| Formula | Symmetry | System | experiment | Theory | Remark | Result |
|---|---|---|---|---|---|---|
| orthorhombic AgCdPO4 | Cmcm | - | - | MACE-MPA-0+D3(BJ) (machine-learned potential) | - | lowest optical phonon at the zone centre (negative if imaginary) 46.46 cm⁻¹ |
| 2H-MoTe2 | - | biaxial ε_∥ = +1.5%, (0001) plane | unstrained MoTe2 (2H, P63/mmc): band gap 0.86 eV (300 K, near-infrared transmission in diamond anvil cell) | DFT (LDA) | - | calculated band gap 0.6 eV |
| tetragonal Zr2SrCaO6 | P4/mmm | - | - | rigid-ion Morse (force field) | - | lowest optical phonon at the zone centre (negative if imaginary) -84.72 cm⁻¹ |
| cubic Pt2Mg | Fd-3m | - | - | DFT (r2SCAN) | - | bulk modulus 165 GPa |
| cubic Fe4ScGd | F-43m | pressurized to 3 GPa | - | DFT-PBEsol | not the ground state | lattice constant a 6.938 Å; density 8.464 g/cm³; mean distance to the nearest neighbour 2.589 Å; shortest distance from Fe to its first shell of neighbours 2.445 Å; longest distance from Fe to its first shell of neighbours 2.461 Å; change in volume -2.083 % |
| γ-TiAl | P4/mmm | - | - | DFT-PBE | without LO-TO splitting | top optical phonon 301 cm-1 |
| tetragonal MgLi2Sb | P4/mmm | keeping the Li2MgBi lattice | - | PET-OMAD-S (machine-learned potential) | - | elastic constant C44 22.01 GPa; Poisson's ratio (Hill average) 0.144; longitudinal speed of sound in a polycrystal 4.492 km/s; transverse speed of sound in a polycrystal 2.898 km/s; elastic Debye temperature 346.0 K |
| orthorhombic PbPd2ZrCa | Cmmm | pressurized to 2 GPa | - | DFT-PBE | - | density of states within about 0.2 eV of the Fermi level 0.509 states/eV per atom |
| monoclinic AlGa2Sc3N6 | Cm | biaxial ε_∥ = +0.8%, (100) plane | - | SevenNet-l3i5 (machine-learned potential) | - | energy relative to the unstrained cell 1.553 meV/atom; mean in-plane stress, positive in tension 2.456 GPa |
| tetragonal CSi5 | I-4m2 | shear strain of +0.75% between the [100] and [001] directions | - | PET-OMat-S (machine-learned potential) | - | energy relative to the unstrained cell 0.273 meV/atom; shear stress 0.657 GPa |
| TaWAl2N4 | P3m1 | - | - | PET-MAD-S 1.6 (machine-learned potential) | - | elastic constant C44 93.69 GPa |
| tetragonal Al2CoTa | I4/mmm | - | - | DFT-PBEsol | not the ground state | density 8.545 g/cm³; mean distance to the nearest neighbour 2.675 Å; lattice constant a 3.783 Å; lattice constant c 7.982 Å; mean distance from the Co site to its 12 nearest neighbours 2.724 Å |
| BiSbSe3 | - | atomically thin sheet, +2% uniaxial strain along the shortest lattice vector, other dimensions fixed | - | r2SCAN+D3(BJ) | doubtful | ionization energy 5.9 eV |
| half-Heusler BiNiSc | - | - | - | DFT-PBEsol | - | shear modulus (Hill average) 59.89 GPa; Young's modulus (Hill average) 150.0 GPa; elastic constant C11 188.2 GPa; elastic constant C12 57.23 GPa; elastic constant C44 56.41 GPa |
| orthorhombic Cd3SeTe2 | Imm2 | (010) biaxial strain, ε_∥ = +1.5%, ε_⊥ = 0 | - | WC | - | calculated band gap 0.5 eV |
| monoclinic Mg2GeSiN4 | Pc | - | - | DFT-PBEsol | - | energy of formation -1.0 eV/atom |
| hexagonal BN | - | -3% [1-100] uniaxial strain, lateral dimensions fixed | unstrained BN (hexagonal, P63/mmc): band gap 6.4 eV (approximate) | revPBE | - | calculated band gap 3.7 eV |
| monoclinic Al3B5N8 | Pm | pressurized to 2 GPa | - | DFT (r2SCAN) | - | calculated band gap 1.7 eV |
| Pt3NiSi4 | Pm | -1% biaxial strain in the (001) plane | - | revPBE | - | density of states within about 0.2 eV of the Fermi level 0.277 states/eV per atom |
| trigonal Ga5InP5As | P3m1 | - | - | DFT-PBE | - | calculated smallest direct gap 0.723 eV |
| orthorhombic VTaS5 | Pmm2 | pressurized to 3 GPa | - | SevenNet-l3i5 (machine-learned potential) | doubtful | volume 20 Å³/atom |
| trigonal CSi3 | P3m1 | (0001) biaxial strain, ε_∥ = +2.4%, ε_⊥ = 0 | - | MACE-MPA-0 (machine-learned potential) | - | energy relative to the unstrained cell 7.463 meV/atom; mean in-plane stress, positive in tension 3.255 GPa |
| orthorhombic VK3F8 | Cmcm | - | - | PBE+U | - | volume 20 Å³/atom |
| tetragonal MoWO6 | P4mm | (001) biaxial strain, ε_∥ = +2.4%, ε_⊥ = 0 | - | PET-OMat-S (machine-learned potential) | - | energy relative to the unstrained cell 24.34 meV/atom; mean in-plane stress, positive in tension 10.88 GPa |
| cubic Hf | Fm-3m | - | Hf (P63/mmc): volume 22.38 Å³/atom (diffraction) | CHGNet 0.3.0 (machine-learned potential) | - | volume 22 Å³/atom |
| trigonal Nb2Se3Te | P3m1 | biaxial ε_∥ = +2%, (0001) plane | - | PBE+D3(BJ) | - | density of states within about 0.2 eV of the Fermi level 0.949 states/eV per atom; energy relative to the unstrained cell 8.619 meV/atom; mean in-plane stress, positive in tension 3.174 GPa |
| trigonal ScGaN2 | P3m1 | - | - | DFT (LDA) | - | volume 13 Å³/atom |
| CaAl2Si2-type BaCd2As2 | P-3m1 | on the lattice of BaCd2P2 | unstrained BaCd2As2 (P-3m1): band gap 0.73 eV (powder, photoluminescence) | DFT-PBEsol | - | calculated band gap 0.2 eV |
| YSc3GaN5 | Cm | - | - | DFT-PBEsol | - | energy of formation -1.6 eV/atom |
| In5GaPAs5 | P3m1 | - | - | MACE-MPA-0 (machine-learned potential) | without LO-TO splitting | top optical phonon 311 cm-1 |
| ZrSe2 | - | atomically thin sheet, +2.4% uniaxial strain along the shortest lattice vector, other dimensions fixed | - | GFN1-xTB (tight binding) | - | lowest optical phonon at the zone centre (negative if imaginary) 101.4 cm⁻¹ |
| cubic Ge5SiN8 | F-43m | biaxial ε_∥ = -1%, (001) plane | - | HSE06@PBE | - | calculated band gap 3.1 eV |